Relaxed structures from a DFT study of Li on Ge's site in GeO2 (P3121)

They can include metastable forms and reference structures, such as a clean host or a free molecule. Learned potentials proposed many of the starting structures, and made any amorphous part.

A periodic cell (Ge23LiO48, charge -3), relaxed in r2SCAN with forces of up to 0.17 eV/Å left:
72
Lattice="-4.9875 -8.6387 0 -9.9751 0 0 0 0 -11.3487" pbc="T T T"
Ge -10.948 -2.175 -11.168
Ge -3.7 -6.258 -11.15
O -6.717 -0.083 -10.98
O -4.283 -4.565 -10.938
O -9.304 -4.848 -10.78
O -1.584 -0.553 -10.844
O -8.558 -7.368 -9.989
O -6.319 -2.799 -10.042
O -11.385 -3.349 -9.91
O -14.072 -7.189 -9.784
Ge -5.302 -4.137 -9.57
Ge -2.547 -0.053 -9.471
Li -7.98 -0.075 -9.438
Ge -10.327 -4.663 -9.337
O -9.179 -1.545 -9.117
O -6.357 -5.454 -9
O -3.603 -1.362 -8.987
O -11.277 -6.068 -8.864
O -6.598 -8.204 -8.068
O -4.306 -3.887 -8.115
O -9.337 -4.19 -7.957
Ge -8.765 -2.49 -7.765
Ge -5.953 -6.602 -7.721
O -6.622 -0.122 -7.642
Ge -3.611 -2.377 -7.549
Ge -11.115 -7.102 -7.402
O -7.082 -2.725 -7.195
O -4.349 -6.854 -7.055
O -9.373 -7.076 -7.035
O -2 -2.734 -6.949
O -6.843 -6.011 -6.272
O -4.513 -1.566 -6.281
O -9.405 -1.873 -6.181
O -11.862 -6.119 -6.09
Ge -6.291 -1.567 -6.12
Ge -8.495 -6.272 -5.748
Ge -3.586 -6.186 -5.615
Ge -11.035 -2.067 -5.603
O -9.229 -4.782 -5.159
O -4.14 -4.564 -5.224
O -1.637 -0.466 -5.146
O -6.807 -0.198 -5.11
O -6.28 -2.73 -4.584
O -8.623 -7.289 -4.299
O -13.884 -7.247 -4.221
O -11.228 -3.126 -4.198
Ge -5.272 -4 -3.958
Ge -7.595 -8.601 -3.762
Ge -12.845 -8.602 -3.735
Ge -10.197 -4.483 -3.715
O -6.247 -5.396 -3.399
O -8.886 -1.322 -3.267
O -3.604 -1.278 -3.201
O -11.256 -5.745 -3.123
O -4.266 -3.799 -2.504
O -6.571 -8.072 -2.437
O -9.082 -4.041 -2.411
O -11.836 -8.303 -2.329
Ge -5.988 -6.459 -2.009
Ge -8.526 -2.438 -1.925
Ge -3.528 -2.366 -1.796
Ge -11.203 -6.806 -1.66
O -6.831 -2.513 -1.486
O -9.474 -7.04 -1.353
O -4.372 -6.745 -1.41
O -1.88 -2.711 -1.282
O -6.952 -5.879 -0.629
O -9.336 -1.927 -0.457
O -4.396 -1.621 -0.472
O -11.989 -5.945 -0.357
Ge -6.142 -1.627 -0.051
Ge -8.548 -6.31 -0.041

A periodic cell (Ge53LiO108, charge -3), relaxed in r2SCAN with forces of up to 0.13 eV/Å left:
162
Lattice="7.4813 -4.3193 -11.3487 0 8.6387 -11.3487 7.4813 4.3193 11.3487" pbc="T T T"
O 8.074 2.55 -17.55
Ge 6.416 2.389 -17.051
O 5.759 3.952 -16.565
O 3.722 5.662 -15.681
O 6.168 1.343 -15.639
O 8.687 5.707 -15.545
Ge 7.211 0.006 -15.164
Ge 4.772 4.351 -15.159
Ge 9.732 4.372 -15.041
O 6.191 7.308 -14.679
O 8.667 3.049 -14.583
O 11.249 7.294 -14.604
O 8.232 0.392 -13.784
O 5.793 4.708 -13.768
O 10.736 4.71 -13.623
Ge 8.852 1.935 -13.225
Ge 11.476 6.248 -13.189
Ge 6.375 6.288 -13.234
O 5.55 1.72 -12.755
O 8.069 6.034 -12.779
O 3.19 6.144 -12.804
O 8.036 2.641 -11.827
O 10.602 6.942 -11.816
O 5.617 6.993 -11.833
Ge 8.916 6.697 -11.384
Ge 3.873 7.014 -11.358
Ge 6.361 2.408 -11.336
Ge 8.861 -1.967 -11.227
O 8.193 -0.284 -10.974
O 5.73 3.987 -10.911
O 13.27 8.214 -10.865
O 8.338 8.285 -10.887
O 3.277 8.536 -10.946
O 10.759 3.806 -10.791
O 3.686 5.773 -10.058
O 13.55 5.486 -10.01
O 8.729 5.629 -9.988
O 11.095 1.127 -9.903
O 6.164 1.347 -9.946
O 8.484 -2.803 -9.802
Ge 4.678 4.443 -9.558
Ge 7.227 -0.019 -9.537
Ge 9.725 4.284 -9.454
Li 2.014 8.576 -9.492
Ge 7.289 8.63 -9.508
Ge 12.289 8.622 -9.467
O 0.835 7.116 -9.161
O 3.666 3.069 -9.067
O 6.289 7.267 -9.066
O 11.206 7.324 -8.964
O 6.105 -1.249 -8.948
O 8.643 2.995 -8.948
O 8.188 0.358 -8.085
O 5.7 4.718 -8.133
O 8.287 8.994 -8.089
O 10.71 4.689 -8.046
O 13.242 9.032 -8.048
Ge 1.262 6.24 -7.772
Ge 3.865 2.018 -7.667
O 3.372 8.559 -7.652
Ge 6.463 -2.366 -7.627
Ge 8.805 1.911 -7.563
Ge 6.331 6.274 -7.609
Ge 11.359 6.256 -7.572
O 2.925 5.949 -7.19
O 10.476 1.666 -7.059
O 5.518 1.766 -7.123
O 7.988 5.981 -7.062
O 13.014 5.994 -7.064
O 8.081 -2.639 -7.02
O 3 2.647 -6.261
O 5.488 7.039 -6.281
O 10.593 -1.755 -6.17
O 5.611 -1.693 -6.205
O 7.998 2.64 -6.17
O 12.998 2.574 -6.217
O 10.501 6.955 -6.195
Ge 3.72 7.041 -6.051
Ge 1.331 2.391 -5.769
Ge 3.94 -1.907 -5.726
Ge 11.34 2.348 -5.683
Ge 6.309 2.439 -5.695
Ge 8.83 6.713 -5.701
Ge 8.93 -1.939 -5.645
O 3.277 -0.349 -5.251
O 8.298 -0.347 -5.185
O 0.697 3.936 -5.235
O 10.73 3.931 -5.203
O 5.685 4.007 -5.243
O 8.2 8.277 -5.213
O 3.309 8.448 -5.057
O 3.647 5.876 -4.551
O 1.168 1.32 -4.375
O 6.159 1.323 -4.336
O 11.19 1.306 -4.265
O 8.694 5.666 -4.283
O 6.272 10.054 -4.222
Ge 4.565 4.525 -3.958
Ge 2.263 0.047 -3.851
Ge 7.214 0.007 -3.835
Ge 12.266 -0.008 -3.778
Ge 9.73 4.328 -3.805
Ge 7.283 8.696 -3.755
O 3.6 3.154 -3.36
O 8.697 2.995 -3.314
O 13.662 2.993 -3.302
O 11.197 7.345 -3.318
O 8.737 11.661 -3.33
O 6.194 7.423 -3.237
O 3.284 0.507 -2.506
O 5.615 4.778 -2.53
O 8.182 0.39 -2.402
O 13.276 0.381 -2.389
O 10.758 4.705 -2.423
O 8.402 9.019 -2.433
Ge 8.842 1.939 -1.904
Ge 13.937 1.941 -1.898
Ge 3.791 2.097 -1.938
Ge 6.315 6.258 -1.921
Ge 11.371 6.28 -1.924
Ge 8.995 10.61 -1.923
O 5.486 1.801 -1.491
O 10.509 1.667 -1.409
O 0.64 1.766 -1.431
O 3.039 5.979 -1.391
O 7.992 5.969 -1.442
O 5.66 10.34 -1.363
O 13.04 2.618 -0.528
O 7.992 2.656 -0.538
O 3.005 2.773 -0.52
O 5.52 6.828 -0.452
O 10.492 6.936 -0.543
O 8.122 11.239 -0.535
Ge 6.315 2.368 -0.051
Ge 8.82 6.685 -0.053
Ge 11.381 2.351 -0.03
Ge 3.864 6.536 0.072
Ge 6.513 10.975 0.088
O 10.725 3.918 0.437
O 5.676 3.894 0.54
O 8.166 8.224 0.467
O 8.667 5.614 1.343
O 6.251 1.316 1.361
O 11.221 1.292 1.366
Ge 9.734 4.312 1.843
Ge 7.179 8.559 1.909
Ge 4.632 4.081 1.963
O 6.126 7.188 2.318
O 3.717 2.67 2.447
O 8.71 2.978 2.355
O 10.755 4.744 3.21
O 5.66 4.571 3.326
O 8.15 8.856 3.34
Ge 6.309 6.152 3.731
Ge 8.893 1.929 3.765
Ge 3.868 1.569 3.874
O 10.574 1.718 4.233
O 7.988 5.939 4.218
O 5.609 1.635 4.297
O 8.075 2.635 5.158
Ge 6.397 2.393 5.657
O 5.776 3.968 6.152

A periodic cell (Ge23LiO48, charge -1), relaxed in r2SCAN with forces of up to 0.38 eV/Å left:
72
Lattice="-4.9875 -8.6387 0 -9.9751 0 0 0 0 -11.3487" pbc="T T T"
Ge -8.57 -6.108 -11.32
Ge -1.224 -1.944 -11.342
Ge -13.615 -6.316 -11.248
O -4.286 -4.658 -10.961
Ge -5.984 -1.714 -11.001
O -1.777 -0.341 -10.86
O -8.992 -4.496 -10.778
O -6.632 -0.14 -10.228
O -11.414 -3.114 -10.052
O -8.829 -7.278 -9.998
O -13.858 -7.235 -9.837
O -6.168 -2.944 -9.785
Li -8.677 -0.42 -9.765
Ge -7.805 -8.616 -9.49
Ge -5.174 -4.374 -9.48
Ge -10.019 -4.039 -9.375
O -11.072 -5.559 -9.245
O -9.098 -2.219 -9.07
O -6.339 -5.586 -8.951
O -3.794 -1.371 -9.01
O -11.393 -8.584 -8.774
O -6.803 -8.276 -8.09
Ge -11.044 -6.852 -8.094
O -4.124 -4.04 -8.081
O -9.275 -4.346 -7.732
Ge -6.199 -6.7 -7.589
Ge -3.554 -2.443 -7.614
Ge -8.622 -2.705 -7.445
O -9.526 -7.161 -7.185
O -1.879 -2.605 -7.087
O -4.606 -7.095 -6.998
O -6.906 -2.697 -7.049
O -11.957 -6.345 -6.622
O -7.097 -6.003 -6.244
O -4.386 -1.78 -6.202
O -9.372 -1.735 -6.147
Ge -13.52 -6.339 -5.832
Ge -8.797 -6.256 -5.838
Ge -6.049 -2.011 -5.674
Ge -1.089 -1.884 -5.673
O -9.248 -4.679 -5.154
O -4.089 -4.75 -5.237
O -6.66 -0.436 -5.197
O -1.766 -0.327 -5.209
O -8.888 -7.297 -4.388
O -13.582 -7.271 -4.327
O -6.207 -3.08 -4.284
O -11.217 -2.892 -4.231
Ge -12.596 -8.613 -3.78
Ge -7.814 -8.572 -3.841
Ge -5.124 -4.4 -3.833
Ge -10.154 -4.204 -3.717
O -6.169 -5.723 -3.344
O -11.248 -5.506 -3.273
O -3.869 -1.267 -3.32
O -8.674 -1.256 -3.217
O -11.581 -8.191 -2.402
O -6.833 -8.233 -2.41
O -4.261 -3.887 -2.379
O -9.122 -3.808 -2.322
Ge -6.07 -6.73 -1.885
Ge -11.096 -6.578 -1.877
Ge -3.692 -2.294 -1.89
Ge -8.557 -2.229 -1.744
O -1.999 -2.535 -1.46
O -4.409 -6.985 -1.398
O -9.406 -6.728 -1.398
O -6.925 -2.19 -1.088
O -11.976 -5.973 -0.507
O -6.892 -5.994 -0.503
O -9.522 -1.567 -0.428
O -4.402 -1.537 -0.435

A periodic cell (Ge53LiO108, charge +1), relaxed in r2SCAN with forces of up to 0.18 eV/Å left:
162
Lattice="7.4813 -4.3193 -11.3487 0 8.6387 -11.3487 7.4813 4.3193 11.3487" pbc="T T T"
Li 8.507 5.228 -20.077
O 5.817 4.823 -19.533
O 8.092 2.733 -17.647
Ge 6.438 2.441 -17.092
O 5.778 3.986 -16.557
O 6.243 1.392 -15.693
O 8.691 5.643 -15.716
O 3.651 5.572 -15.603
Ge 7.223 0.025 -15.183
Ge 4.729 4.256 -15.164
Ge 9.769 4.353 -15.172
O 8.702 3.037 -14.711
O 6.22 7.279 -14.696
O 11.189 7.313 -14.654
O 8.279 0.433 -13.837
O 10.766 4.704 -13.757
O 5.695 4.667 -13.71
Ge 6.532 6.207 -13.352
Ge 8.802 2.016 -13.265
Ge 11.415 6.261 -13.257
O 8.199 5.997 -12.859
O 5.518 1.626 -12.755
O 3.116 5.598 -12.808
O 7.892 2.884 -12.006
O 5.61 6.647 -11.889
O 10.615 6.953 -11.837
Ge 4.359 5.453 -11.601
Ge 8.734 -1.526 -11.465
Ge 6.351 2.323 -11.366
Ge 8.934 6.689 -11.393
O 8.072 0.124 -11.232
O 5.399 3.895 -10.91
O 10.78 3.966 -10.86
O 8.195 8.219 -10.936
O 13.316 8.275 -10.888
O 11.168 1.298 -9.983
O 3.707 5.502 -9.958
O 8.704 5.643 -9.993
O 6.266 1.428 -9.878
O 13.737 5.686 -9.944
O 8.183 -1.943 -9.844
Ge 7.295 -0.123 -9.591
Ge 9.756 4.328 -9.466
Ge 7.219 8.558 -9.502
Ge 12.25 8.654 -9.523
Ge 4.644 4.179 -9.215
O 8.695 3.011 -9.014
O 6.199 7.21 -8.997
O 11.221 7.333 -8.988
O 1.624 7.577 -8.957
O 2.913 8.189 -8.992
O 5.889 -0.987 -8.86
O 3.62 2.849 -8.812
O 8.301 0.319 -8.183
O 0.886 4.792 -8.177
O 10.773 4.703 -8.074
O 8.222 8.919 -8.091
O 5.853 4.582 -8.029
O 2.825 9.102 -7.821
Ge 8.839 1.891 -7.653
Ge 6.183 -2.177 -7.607
Ge 6.443 6.2 -7.574
Ge 1.537 6.306 -7.599
Ge 11.404 6.27 -7.59
Ge 3.822 1.73 -7.44
O 7.871 -2.513 -7.12
O 10.515 1.684 -7.133
O 3.171 5.986 -7.058
O 8.118 5.978 -7.102
O 13.093 6.066 -7.137
O 5.502 10.227 -7.084
O 5.516 1.577 -7.031
O 10.482 -1.68 -6.238
O 8.015 2.588 -6.242
O 13.013 2.595 -6.181
O 5.633 6.9 -6.17
O 10.588 6.945 -6.174
O 5.435 -1.678 -6.101
O 3.024 2.462 -6.051
Ge 8.806 -1.903 -5.748
Ge 6.365 2.352 -5.693
Ge 11.327 2.366 -5.728
Ge 8.915 6.687 -5.688
Ge 3.767 -1.97 -5.629
Ge 1.328 2.275 -5.614
Ge 3.973 6.685 -5.628
O 8.209 -0.333 -5.24
O 0.725 3.882 -5.227
O 5.689 3.907 -5.213
O 10.699 3.933 -5.229
O 8.256 8.245 -5.196
O 3.344 8.263 -5.182
O 3.155 -0.408 -5.104
O 11.153 1.313 -4.319
O 3.71 5.62 -4.254
O 8.691 5.637 -4.285
O 6.164 9.89 -4.284
O 6.18 1.347 -4.248
Ge 7.23 0.014 -3.815
Ge 12.216 0.006 -3.821
Ge 4.703 4.242 -3.784
Ge 9.696 4.271 -3.82
Ge 7.212 8.558 -3.803
Ge 2.165 -0.06 -3.679
O 3.626 2.945 -3.281
O 8.643 2.947 -3.337
O 13.61 3.071 -3.311
O 6.172 7.212 -3.342
O 11.194 7.236 -3.313
O 8.744 11.462 -3.208
O 8.237 0.328 -2.404
O 13.254 0.4 -2.446
O 5.717 4.601 -2.384
O 10.702 4.608 -2.403
O 8.178 8.867 -2.358
O 3.138 0.353 -2.267
Ge 8.854 1.906 -1.923
Ge 13.834 1.983 -1.936
Ge 6.352 6.175 -1.92
Ge 11.33 6.168 -1.91
Ge 3.787 1.935 -1.838
Ge 8.925 10.368 -1.835
O 5.46 1.645 -1.368
O 10.532 1.692 -1.444
O 0.548 1.819 -1.426
O 8.021 5.92 -1.415
O 2.976 6.056 -1.393
O 5.614 10.343 -1.435
O 8.019 2.57 -0.52
O 13.01 2.636 -0.511
O 5.541 6.895 -0.526
O 10.499 6.896 -0.524
O 2.987 2.676 -0.446
O 8.158 11.133 -0.442
Ge 6.353 2.331 -0.01
Ge 11.336 2.394 -0.036
Ge 8.827 6.625 -0.017
Ge 3.866 6.702 -0.02
Ge 6.443 11.017 -0.034
O 5.776 3.921 0.473
O 10.678 3.944 0.48
O 8.243 8.217 0.458
O 11.156 1.3 1.338
O 6.166 1.25 1.38
O 8.652 5.609 1.417
Ge 4.742 4.298 1.847
Ge 9.663 4.248 1.893
Ge 7.268 8.644 1.866
O 3.745 2.911 2.298
O 8.627 2.897 2.34
O 6.23 7.339 2.407
O 5.726 4.672 3.263
O 10.618 4.536 3.355
Ge 3.867 1.945 3.747
Ge 8.827 1.856 3.756
Ge 6.368 6.229 3.775
O 10.493 1.642 4.287
O 8.031 5.957 4.283
O 7.999 2.549 5.154
Ge 6.335 2.307 5.663
O 5.706 3.885 6.116
O 8.555 5.542 7.136

A periodic cell (Ge53LiO108, charge +1), relaxed in r2SCAN with forces of up to 0.12 eV/Å left:
162
Lattice="7.4813 -4.3193 -11.3487 0 8.6387 -11.3487 7.4813 4.3193 11.3487" pbc="T T T"
Li 7.983 5.114 -20.278
O 5.896 4.895 -19.625
O 8.088 2.697 -17.568
Ge 6.416 2.439 -17.07
O 5.747 3.99 -16.562
O 6.194 1.387 -15.678
O 8.674 5.636 -15.734
O 3.636 5.59 -15.588
Ge 7.201 0.035 -15.178
Ge 4.715 4.272 -15.157
Ge 9.758 4.346 -15.201
O 8.694 3.042 -14.706
O 6.239 7.281 -14.709
O 11.178 7.336 -14.675
O 8.26 0.446 -13.836
O 10.781 4.708 -13.805
O 5.702 4.675 -13.718
Ge 6.54 6.21 -13.362
Ge 8.79 2.026 -13.259
Ge 11.411 6.267 -13.293
O 8.206 6.005 -12.863
O 3.115 5.631 -12.784
O 5.503 1.651 -12.749
O 7.881 2.913 -12.011
O 5.622 6.667 -11.898
O 10.628 6.943 -11.853
Ge 4.358 5.499 -11.573
Ge 8.72 -1.486 -11.471
Ge 6.336 2.364 -11.369
Ge 8.945 6.7 -11.401
O 8.079 0.17 -11.233
O 5.381 3.926 -10.905
O 10.778 3.958 -10.862
O 8.221 8.236 -10.939
O 13.331 8.288 -10.881
O 11.151 1.282 -9.979
O 8.721 5.661 -9.997
O 13.67 5.675 -9.972
O 8.118 -1.908 -9.867
O 6.258 1.465 -9.884
O 3.704 5.54 -9.929
Ge 7.278 -0.089 -9.599
Ge 9.762 4.339 -9.47
Ge 7.235 8.565 -9.506
Ge 12.243 8.683 -9.537
Ge 4.635 4.201 -9.205
O 2.818 8.314 -9.151
O 8.692 3.032 -9.011
O 6.244 7.187 -9.027
O 11.217 7.381 -8.964
O 5.861 -0.917 -8.835
O 3.601 2.875 -8.803
O 1.518 7.834 -8.681
O 8.291 0.341 -8.19
O 0.879 4.874 -8.218
O 10.782 4.723 -8.082
O 8.227 8.932 -8.088
O 5.854 4.588 -8.022
O 3.578 8.712 -8.018
Ge 8.835 1.908 -7.653
Ge 6.171 -2.113 -7.595
Ge 6.455 6.207 -7.581
Ge 11.399 6.29 -7.587
Ge 1.527 6.359 -7.571
Ge 3.809 1.754 -7.433
O 7.862 -2.511 -7.158
O 10.51 1.702 -7.131
O 3.156 5.957 -7.068
O 8.127 5.986 -7.096
O 13.094 6.1 -7.146
O 5.504 1.597 -7.03
O 10.483 -1.805 -6.3
O 8.012 2.601 -6.242
O 13.003 2.613 -6.18
O 5.638 6.906 -6.181
O 10.588 6.954 -6.164
O 5.423 -1.671 -6.079
O 3.008 2.475 -6.04
Ge 8.811 -1.932 -5.784
Ge 6.363 2.362 -5.692
Ge 11.317 2.388 -5.726
Ge 3.972 6.691 -5.663
Ge 8.911 6.703 -5.681
Ge 3.748 -1.953 -5.615
Ge 1.31 2.288 -5.609
O 8.245 -0.35 -5.263
O 0.699 3.894 -5.226
O 5.687 3.913 -5.207
O 10.689 3.955 -5.229
O 3.294 8.259 -5.244
O 8.257 8.262 -5.192
O 3.142 -0.392 -5.087
O 6.199 1.332 -4.263
O 11.144 1.337 -4.314
O 3.72 5.652 -4.265
O 8.683 5.656 -4.276
O 6.17 9.918 -4.281
Ge 7.26 0.004 -3.842
Ge 12.212 0.034 -3.815
Ge 4.697 4.267 -3.786
Ge 9.689 4.289 -3.815
Ge 7.216 8.585 -3.798
Ge 2.151 -0.037 -3.664
O 3.619 2.971 -3.279
O 8.635 2.964 -3.337
O 13.59 3.08 -3.302
O 6.173 7.243 -3.334
O 11.17 7.261 -3.298
O 8.729 11.492 -3.177
O 8.254 0.332 -2.424
O 13.229 0.42 -2.422
O 5.713 4.621 -2.386
O 10.696 4.624 -2.398
O 8.187 8.887 -2.353
O 3.122 0.383 -2.255
Ge 8.846 1.916 -1.929
Ge 13.817 2.002 -1.922
Ge 6.348 6.194 -1.92
Ge 11.313 6.187 -1.9
Ge 3.776 1.965 -1.835
Ge 8.919 10.389 -1.812
O 5.615 10.371 -1.471
O 5.446 1.663 -1.368
O 10.524 1.714 -1.444
O 0.533 1.843 -1.421
O 8.015 5.939 -1.411
O 2.964 6.057 -1.39
O 8.009 2.573 -0.524
O 12.996 2.659 -0.496
O 5.532 6.894 -0.519
O 10.486 6.907 -0.508
O 2.972 2.71 -0.445
O 8.146 11.128 -0.406
Ge 6.344 2.337 -0.007
Ge 11.316 2.424 -0.036
Ge 8.812 6.645 -0.007
Ge 3.859 6.688 -0.013
Ge 6.418 11.018 -0.045
O 5.764 3.919 0.491
O 10.657 3.969 0.487
O 8.223 8.236 0.46
O 11.141 1.322 1.336
O 6.168 1.244 1.374
O 8.631 5.628 1.427
Ge 4.717 4.278 1.862
Ge 9.644 4.269 1.904
Ge 7.245 8.675 1.863
O 3.724 2.881 2.295
O 8.618 2.912 2.35
O 6.224 7.364 2.42
O 5.706 4.683 3.267
O 10.6 4.561 3.364
Ge 3.905 1.844 3.695
Ge 8.822 1.871 3.766
Ge 6.352 6.239 3.775
O 5.555 1.651 4.259
O 10.497 1.663 4.286
O 8.014 5.967 4.289
O 8.026 2.569 5.182
Ge 6.35 2.349 5.675
O 5.725 3.926 6.137
O 8.539 5.561 7.146

A periodic cell (Ge23LiO48, charge +1), relaxed in r2SCAN with forces of up to 0.32 eV/Å left:
72
Lattice="-4.9875 -8.6387 0 -9.9751 0 0 0 0 -11.3487" pbc="T T T"
Ge -1.278 -1.973 -11.346
Ge -8.708 -6.073 -11.224
Ge -6.233 -1.726 -11.174
O -4.329 -4.346 -10.937
O -1.874 -0.353 -10.949
O -11.628 -8.633 -10.713
O -9.105 -4.444 -10.74
O -11.465 -3.048 -9.981
O -8.763 -7.167 -9.823
O -6.293 -2.759 -9.753
Ge -7.758 -8.563 -9.495
O -12.41 -8.384 -9.546
Ge -5.255 -4.146 -9.444
Ge -10.076 -3.986 -9.29
O -11.12 -5.507 -9.134
O -6.204 -5.567 -9.034
O -9.193 -2.25 -8.885
O -3.767 -1.233 -8.891
Li -9.529 -0.406 -8.676
O -11.579 -8.334 -8.366
O -6.452 -8.237 -8.308
O -4.149 -3.928 -8.095
Ge -10.973 -6.663 -7.845
O -9.206 -4.458 -7.715
Ge -6.074 -6.632 -7.63
Ge -3.507 -2.375 -7.57
Ge -8.563 -2.844 -7.33
O -4.4 -6.992 -7.178
O -9.446 -7.169 -7.075
O -1.827 -2.621 -7.102
O -6.845 -2.828 -6.946
O -11.841 -6.105 -6.372
O -6.947 -6.079 -6.22
O -9.329 -1.798 -6.093
O -4.336 -1.783 -6.125
Ge -13.462 -6.363 -5.783
Ge -8.651 -6.302 -5.758
Ge -11.023 -1.994 -5.638
Ge -5.997 -2.032 -5.613
O -4.163 -4.827 -5.176
O -1.727 -0.429 -5.198
O -9.087 -4.711 -5.112
O -6.652 -0.474 -5.14
O -13.688 -7.395 -4.366
O -8.786 -7.344 -4.319
O -11.262 -3.063 -4.258
O -6.137 -3.052 -4.161
Ge -2.82 -0.078 -3.86
Ge -5.25 -4.517 -3.837
Ge -10.178 -4.363 -3.767
Ge -7.703 -0.087 -3.776
O -11.204 -5.75 -3.418
O -3.892 -1.413 -3.369
O -6.363 -5.758 -3.334
O -8.758 -1.402 -3.274
O -6.881 -8.374 -2.38
O -11.784 -8.27 -2.317
O -4.271 -4.072 -2.28
O -9.279 -3.974 -2.293
Ge -6.328 -6.79 -1.882
Ge -11.147 -6.68 -1.914
Ge -3.781 -2.296 -1.86
Ge -8.684 -2.385 -1.802
O -4.616 -6.819 -1.385
O -2.144 -2.675 -1.38
O -9.566 -6.878 -1.203
O -7.037 -2.512 -1.19
Ge -3.813 -5.342 -0.897
O -12.103 -5.722 -0.759
O -7.063 -5.971 -0.523
O -9.607 -1.625 -0.515
O -4.605 -1.525 -0.518

A periodic cell (Ge53LiO108, charge +1), relaxed in r2SCAN:
162
Lattice="7.4813 -4.3193 -11.3487 0 8.6387 -11.3487 7.4813 4.3193 11.3487" pbc="T T T"
Li 7.848 3.995 -20.153
O 5.927 4.763 -19.662
O 8.069 2.602 -17.473
Ge 6.392 2.403 -16.964
O 5.748 3.966 -16.481
O 8.575 5.574 -15.776
O 3.68 5.683 -15.613
O 6.23 1.362 -15.53
Ge 9.63 4.273 -15.249
Ge 7.164 -0.053 -15.123
Ge 4.687 4.334 -15.105
O 8.62 2.902 -14.722
O 6.124 7.333 -14.676
O 11.064 7.274 -14.732
O 10.545 4.664 -13.791
O 5.625 4.752 -13.668
O 8.21 0.336 -13.579
Ge 11.221 6.224 -13.314
Ge 8.798 2.087 -13.186
Ge 6.226 6.348 -13.208
O 7.876 -2.436 -12.74
O 5.443 1.758 -12.703
O 7.9 6.07 -12.73
O 2.941 6.238 -12.567
Ge 8.692 -0.968 -12.256
O 7.894 2.805 -11.882
O 10.443 6.959 -11.909
O 5.436 7.136 -11.837
Ge 13.651 6.629 -11.382
Ge 8.776 6.775 -11.374
Ge 11.315 2.47 -11.318
Ge 6.225 2.561 -11.346
Ge 3.801 6.939 -11.193
O 8.224 -0.061 -10.864
O 10.615 4.028 -10.907
O 5.619 4.137 -10.877
O 13.064 8.248 -10.936
O 8.2 8.37 -10.899
O 3.402 8.667 -10.678
O 13.393 5.553 -10.02
O 11.129 1.408 -9.928
O 6.113 1.527 -9.913
O 8.643 5.763 -9.929
O 3.67 5.878 -9.801
Ge 7.175 0.205 -9.464
Ge 9.685 4.426 -9.458
Ge 7.236 8.732 -9.462
Ge 12.13 8.683 -9.513
O 2.58 8.864 -9.52
Ge 4.684 4.489 -9.415
O 6.193 -1.198 -9.055
O 8.658 3.084 -8.964
O 0.69 6.463 -8.951
O 6.212 7.39 -8.974
O 3.663 3.138 -8.942
O 11.118 7.418 -8.864
O 3.387 8.864 -8.313
O 3.295 0.459 -8.077
O 8.237 0.463 -8.09
O 10.725 4.749 -8.066
O 5.784 4.769 -8.065
O 8.282 9.059 -8.079
Ge 6.316 -2.265 -7.657
Ge 3.889 2.04 -7.576
Ge 8.904 2.019 -7.577
Ge 6.416 6.335 -7.573
Ge 11.361 6.292 -7.521
Ge 1.342 5.911 -7.404
O 8.006 -2.623 -7.251
O 5.565 1.788 -7.09
O 10.576 1.771 -7.103
O 8.078 6.094 -7.06
O 3.061 5.896 -7.03
O 13.043 6.064 -7.034
O 10.508 -1.822 -6.322
O 5.532 -1.673 -6.208
O 3.049 2.68 -6.164
O 8.091 2.656 -6.15
O 13.073 2.714 -6.159
O 5.548 7.01 -6.188
O 10.565 6.961 -6.097
Ge 8.84 -1.987 -5.806
Ge 3.861 -1.885 -5.651
Ge 1.387 2.39 -5.673
Ge 6.411 2.438 -5.683
Ge 11.403 2.437 -5.688
Ge 3.898 6.686 -5.691
Ge 8.88 6.752 -5.629
O 8.21 -0.434 -5.265
O 3.187 8.246 -5.278
O 5.826 4.025 -5.19
O 10.76 3.99 -5.153
O 3.25 -0.323 -5.129
O 8.266 8.326 -5.141
O 0.853 3.963 -5.023
O 6.217 1.341 -4.311
O 11.159 1.347 -4.31
O 8.663 5.668 -4.252
O 6.162 9.975 -4.286
O 1.231 1.399 -4.211
O 3.752 5.706 -4.231
Ge 7.223 -0.027 -3.848
Ge 12.131 -0.042 -3.848
Ge 9.705 4.331 -3.779
Ge 4.807 4.369 -3.793
Ge 7.234 8.684 -3.752
Ge 2.222 0.028 -3.731
O 3.79 2.98 -3.419
O 8.654 2.995 -3.323
O 13.538 3.018 -3.282
O 6.213 7.326 -3.295
O 11.12 7.324 -3.285
O 8.65 11.669 -3.249
O 13.137 0.323 -2.424
O 8.222 0.354 -2.44
O 3.179 0.446 -2.297
O 5.745 4.723 -2.341
O 10.662 4.713 -2.341
O 8.215 9.066 -2.328
Ge 8.8 1.935 -1.921
Ge 13.653 1.904 -1.903
Ge 3.858 2.027 -1.938
Ge 6.359 6.308 -1.858
Ge 11.237 6.299 -1.844
Ge 8.767 10.654 -1.801
O 5.409 10.293 -1.486
O 10.461 1.703 -1.378
O 5.454 1.743 -1.297
O 2.933 6.029 -1.315
O 8.001 6.135 -1.274
O 2.904 2.987 -0.772
O 7.993 2.668 -0.533
O 12.902 2.66 -0.507
O 5.463 7.047 -0.533
O 10.463 7.048 -0.452
O 7.827 11.344 -0.487
Ge 6.341 2.49 0.035
Ge 11.229 2.464 0.016
Ge 8.793 6.893 0.121
O 10.645 4.046 0.487
O 5.735 4.073 0.493
O 8.275 8.485 0.629
O 11.125 1.43 1.452
O 6.209 1.456 1.46
O 8.653 5.792 1.502
Ge 4.732 4.428 1.91
Ge 9.685 4.439 1.923
Ge 7.288 8.954 2.059
O 3.725 3.024 2.292
O 8.675 3.081 2.402
O 6.243 7.466 2.356
O 5.718 4.828 3.299
Ge 3.914 1.89 3.615
Ge 6.418 6.401 3.733
O 8.155 8.616 3.658
Ge 8.869 1.996 3.78
O 5.545 1.641 4.231
O 10.547 1.76 4.277
O 7.996 5.911 4.379
O 8.021 2.634 5.19
Ge 6.341 2.366 5.641
O 5.665 3.92 6.11
